GGA-PBEsol run on tetragonal intermetallic Hf2TaMo3 (space group P4mm, no. 99) finished: V/N = 17.3 A^3/atom
HSE run on orthorhombic intermetallic Ta4Nb4CoRu (space group Cmmm, no. 65) finished: DOS within ~0.4 eV of EF = 0.582 states/eV per atom, spin polarisation of the electronic states near the Fermi level = 10.09 %, maximum local spin moment = 1.854 μB, enthalpy of mixing ΔH_mix from the I4/mmm end members Ta2Nb2Ru and Ta2Nb2Co = -94.70 meV per atom
r²SCAN run on Sr5CaMg2Ag4 (space group I4/mmm), on the lattice of BaSr5Mg2Ag4 finished: DOS within ~0.4 eV of EF = 0.770 states/eV per atom
DFT-LDA run on orthorhombic intermetallic Ti2MoAl5 (space group Pmmm, no. 47) finished: DOS within ~0.2 eV of EF = 0.611 states/eV per atom
PBEsol+DMFT run on B2 NiMn, under uniaxial strain of -0.8% in the [110] direction finished: long-time d-shell moment in the paramagnet (maximum over sites) = 3.630 μB, largest instantaneous d-shell moment m_inst = 3.763 μB
PBEsol+DMFT run on tetragonal FeCo2PdN (iron cobalt palladium nitride) (space group P4/mmm, no. 123), [110]–[001] shear strain: +2.25% finished: long-time d-shell moment in the paramagnet (maximum over sites) = 2.514 μB, largest instantaneous d-shell moment m_inst = 2.760 μB
r²SCAN+SOC run on monoclinic WTi2C3 (tungsten titanium carbide) (space group Cm, no. 8) finished: theoretical E_gap = 0.00 eV
TM run on tetragonal intermetallic LaAuGa6 (space group P4/mmm, no. 123), at 5 GPa finished: V/N = 18.3 A^3/atom
GGA-PBEsol run on orthorhombic RbCu2VS4 (rubidium copper vanadium sulfide) (space group Ama2, no. 40), [100]–[010] shear strain: +4.5% finished: theoretical lowest direct bandgap = 1.226 eV [lab value: unstrained RbCu2VS4 (Ama2): band gap 1.45 eV (optical measurement)]
GGA-PBEsol run on AgHg2InSe4 (space group I-42m) finished: arithmetic mean of the Voigt and Reuss shear moduli = 14.39 GPa, E_VRH = 39.58 GPa, elastic stiffness coefficient c11 = 63.64 GPa, elastic stiffness coefficient c12 = 47.68 GPa, elastic stiffness coefficient c13 = 47.45 GPa, elastic stiffness coefficient c33 = 62.82 GPa
HISS run on trigonal WReS3Te (space group P3m1, no. 156), [0001]–[1-100] shear strain: +3.38% finished: theoretical E_gap = 0.00 eV
PET-OMAD-S (machine-learned potential) run on cubic NaAg3TiSe4 (sodium silver titanium selenide) (space group P-43m, no. 215) (remark: without LO-TO splitting) finished: highest Γ-point phonon frequency = 303 cm^-1
HSE run on Ti2Ni (space group I4/mmm), on the lattice of Ti2Au finished: DOS within ~0.2 eV of EF = 0.718 states/eV per atom, average Fermi velocity = 4.126 10⁵ m/s
r²SCAN run on monoclinic ordered Si0.5Ge0.375Sn0.125 (space group Cm, no. 8), biaxially strained by -3% in the (001) plane (remark: without LO-TO splitting) finished: highest Γ-point phonon frequency = 513 cm^-1
rVV10 run on trigonal HfMo4Se10 (hafnium molybdenum selenide) (space group P-3m1, no. 164) finished: DOS within ~0.4 eV of EF = 0.623 states/eV per atom
PET-OMat-S (machine-learned potential) run on tetragonal TiIrCoGe (titanium iridium cobalt germanide) (space group I-4m2, no. 119) finished: elastic stiffness coefficient c44 = 76.40 GPa, ν_VRH = 0.356
r²SCAN run on tetragonal Ag4CuAu3Sb4 (silver copper gold antimonide) (space group I-42m, no. 121) finished: formation energy = 0.05 eV atom⁻¹
SevenNet-l3i5 (machine-learned potential) run on rhombohedral CdTiBr6 (cadmium titanium bromide) (space group R-3, no. 148) (remark: without LO-TO splitting) finished: highest Γ-point phonon frequency = 207 cm^-1
SOGGA run on orthorhombic intermetallic ScAgAl (space group Amm2, no. 38) finished: formation energy = -0.39 eV atom⁻¹
DFT-LDA run on CdPtAl5 (space group P4/mmm) finished: V/N = 17.3 A^3/atom
r²SCAN run on orthorhombic antimony telluride (Sb2Te3) (space group Fdd2, no. 43) finished: formation energy = -0.04 eV atom⁻¹ [lab value: Sb2Te3 (R-3m): formation enthalpy -59.05 kJ/mol, or -0.1224 eV/atom (powder, 298 K, EMF with glycerol electrolyte)]
r²SCAN run on hcp ruthenium (space group P63/mmc, no. 194), under uniaxial strain of -1.5% in the [0001] direction (remark: without LO-TO splitting) finished: highest Γ-point phonon frequency = 279 cm^-1
GFN1-xTB (tight binding) run on InAl2P3 (space group P3m1), +0.5% biaxial strain in the (0001) plane finished: V/N = 23.3 A^3/atom
GGA-PBEsol run on hexagonal ScIr3B2 (scandium iridium boride) (space group P6/mmm, no. 191) finished: formation energy = -0.62 eV atom⁻¹
r²SCAN+rVV10+SOC run on rhombohedral Pb3Zn2Se5 (lead zinc selenide) (space group R3m, no. 160) finished: formation energy = -0.60 eV atom⁻¹
r²SCAN run on monoclinic Hg3TeS2 (space group C2, no. 5) finished: softest optical mode frequency at q = 0 (negative if unstable) = 27.26 cm^-1
r²SCAN+SOC run on Ru5Ge (space group P2/m), +2% uniaxial strain along [010] finished: theoretical E_gap = 0.00 eV
GGA-PBEsol run on tetragonal lithium metaborate finished: V/N = 7.1 A^3/atom [lab value: LiBO2 (P21/c): volume 9.26 Å³/atom (diffraction)]
r²SCAN run on tetragonal intermetallic ZrSc7Sn4 (space group I-42m, no. 121) finished: softest optical mode frequency at q = 0 (negative if unstable) = 85.40 cm^-1
GGA-PBEsol run on monoclinic MgZn4Se3Te2 (space group Cm, no. 8), biaxially strained by +2% in the (001) plane (remark: doubtful) finished: static dielectric constant κ = 10.6
DFT-LDA run on cubic intermetallic FeCoAl2 (space group Fm-3m, no. 225), at 15 GPa finished: DOS within ~0.2 eV of EF = 0.823 states/eV per atom, average Fermi velocity = 3.131 10⁵ m/s
GGA-PBEsol run on tetragonal intermetallic Sc2CoIn (space group P4/mmm, no. 123), (100) biaxial strain, ε∥ = -1.5%, ε⊥ = 0 finished: magnetization M = 0.15 μ_B/atom